Simulation summary

trigonal O6SeSrZr (space group P312, #149) by DFT-HSE06 → computed min. direct gap 3.967 eV
orthorhombic tridymite (O2Si) (space group C2221, #20) by HSEsol → computed min. direct gap 7.370 eV; vs expt.: O2Si (P42/mnm): optical gap = 8.75 eV (single crystal, 290 K, optical absorption threshold)
orthorhombic CdMg3P3Rb (space group Pmm2, #25), cell parameters taken from CsMg3CdP3 by DFT-HSE06 → computed min. direct gap 2.224 eV
tetragonal Ba2BiNbO6 (space group I4/m, #87) by DFT-HSE06 → computed min. direct gap 3.319 eV; vs expt.: Ba2BiNbO6 (double perovskite, R-3): smallest direct gap = 3.24 eV (film, UV-vis transmission and reflection)